DFT results

HSE06@PBE predicts that HfSe8Sn3 (space group P-3m1, trigonal) (-3.6% equibiaxial strain in (0001)) (remark: doubtful: the step to a band edge, which was taken from another method's bands, may not hold here) has a theoretical smallest direct gap of 0.530 eV. rigid-ion Morse (force field) predicts that O4SiZr (space group P-4m2, tetragonal) (under 3 GPa) has a volume of 10.4 Å³/atom. Measurements on O4SiZr (I41/amd) at ambient pressure find a volume of 10.97 Å³/atom (diffraction). HSE06@PBE gives ordered Sn0.5GeSi1.5N4 (space group Pm, monoclinic) (ε_[001] = -2%, uniaxial) a theoretical band gap of 3.85 eV. WC gives O9Sr3Ti2Zr (space group P-3m1, trigonal) a mean electron mass of 0.56 m_e. PBE gives CdMgZn2Se4 (space group P-42m) (+2.4% biaxial strain in the (110) plane) a lowest optical phonon at the zone centre (negative if imaginary) of 57.70 cm⁻¹. PBEsol predicts that Cd2SeTe (space group R3m) (remark: doubtful: the gap is so narrow that the bands may be crossed or inverted) has a theoretical smallest direct gap of 0.065 eV. SevenNet-l3i5 (machine-learned potential) predicts that BaSrNb2O6 (space group P4/mmm) (remark: without LO-TO splitting) has a top optical phonon of 554 cm-1. PBEsol gives InSe (space group Pnnm, orthorhombic) a bulk modulus of 32 GPa. In experiments on InSe (3-layer polytype, R3m), the bulk modulus is 35 GPa (ultrasonic measurement). PBEsol+D3(BJ) predicts that ordered Ga0.75Al0.25N (space group Cm, monoclinic) has a theoretical smallest direct gap of 2.491 eV. In experiments on Ga0.75Al0.25N (alloy, P63mc), the band gap is 3.95 eV (film, 106 nm, 300 K, spectroscopic ellipsometry). PBEsol gives HfNTi (space group Cmmm, orthorhombic) (ε_[010] = -1.2%, uniaxial) a density of states within about 0.2 eV of the Fermi level of 0.444 states/eV per atom, an energy relative to the unstrained cell of 2.482 meV/atom and a uniaxial stress, positive in tension of -4.905 GPa. WC gives ZrSnSe4 (space group Cmmm) (remark: doubtful: it includes the strain energy of another functional's geometry) an energy of formation of -0.68 eV/atom. rev-vdW-DF2 predicts that ordered ReS0.75SeTe0.25 (space group Pm, monoclinic) has a mean distance from the Re site to its 6 nearest neighbours of 2.531 Å. r2SCAN gives ordered CaZr0.5Ti0.5O3 (space group I4/m, tetragonal) a volume of 12.2 Å³/atom. PBEsol gives NbO4Zr (space group P4/mmm, tetragonal) (shear strain of +1.12% between the [110] and [001] directions) a density of states within about 0.2 eV of the Fermi level of 0.717 states/eV per atom, an energy relative to the unstrained cell of 0.252 meV/atom and a shear stress of 0.706 GPa. PBE+U gives Nb2O9Sr3V (space group P-3m1, trigonal) a lattice constant a of 5.749 Å and a lattice constant c of 7.064 Å. PBEsol predicts that CoMnNiPt (space group Pmmm, orthorhombic) has a net moment of 1.37 μB/atom. AM05 predicts that ordered In0.8Al0.2P (space group Imm2, orthorhombic) has a theoretical band gap of 0.86 eV. In the lab, In0.8Al0.2P (P63mc) shows a band gap of 1.8 eV (nanostructure, 300 K, broad cathodoluminescence peak assigned to the shell). LDA gives WMoSSe3 (space group Cm) a hole mass (harmonic mean over directions) of 0.879 m_e. PBE predicts that GeHfO4 (space group Pc, monoclinic) (remark: doubtful) has a hole mass (harmonic mean over directions) of 4.073 m_e. PBEsol predicts that Ge2SbV (space group R3m, rhombohedral) (+0.8% equibiaxial strain in (0001)) has a strain normal to the (0001) plane of -0.595 %. PBE+D3(BJ) predicts that AlP2Sb (space group P-4m2, tetragonal) has a volume of 24.3 Å³/atom. PBE predicts that MgCdGe2O4 (space group Pm) has an energy of formation of -1.40 eV/atom. WC predicts that NiAs-type MgTe (space group P63/mmc) has a theoretical smallest direct gap of 1.740 eV. In the lab, MgTe (F-43m) shows a band gap of 3.6 eV. PBEsol gives NiAs-type STi a lattice constant a of 3.207 Å, a lattice constant c of 6.407 Å, a density of 4.653 g/cm³ and a mean distance to the nearest neighbour of 2.448 Å. Experimentally, it has a = 3.305, c = 6.36 Å and a density of 4.46 g/cm³ (hexagonal, theoretical density). revTPSS predicts that TlAl2CAs (space group P4mm) (+3% biaxial strain in the (001) plane, other dimensions held) has an energy relative to the unstrained cell of 16.83 meV/atom and a mean in-plane stress, positive in tension of 4.165 GPa. LAK gives double perovskite MgO6Pb2Te (space group Fm-3m, cubic) a volume of 13.0 Å³/atom. Experimentally, it has a volume of 12.72 Å³/atom (diffraction). PBE predicts that CoRh7Ru6 (space group P3m1, trigonal) has a volume of 13.7 Å³/atom. PET-OMat-S (machine-learned potential) gives sulvanite-type Cu3S4Ta (space group P-43m, cubic) a volume of 21.1 Å³/atom. PBEsol predicts that Zn2CuGeO4 (space group R3m) has a density of states within about 0.2 eV of the Fermi level of 0.362 states/eV per atom. rigid-ion Morse (force field) gives ordered Ba0.5Sr0.5ZrO3 (space group Amm2, orthorhombic) (ε_[010] = +1.5%, uniaxial) (remark: doubtful) a volume of 14.7 Å³/atom. rev-vdW-DF2 predicts that O4ScTa (space group P-4m2, tetragonal) (constrained to the AlTaO4 lattice) has a hole mass (harmonic mean over directions) of 1.078 m_e. PET-OMat-S (machine-learned potential) gives ordered NaAlSi0.5Sn0.5 (space group P4mm, tetragonal) a shear modulus (Hill average) of 16.66 GPa, a Young's modulus (Hill average) of 42.76 GPa, an elastic constant C11 of 58.63 GPa, an elastic constant C12 of 27.47 GPa, an elastic constant C13 of 17.67 GPa and an elastic constant C33 of 54.46 GPa.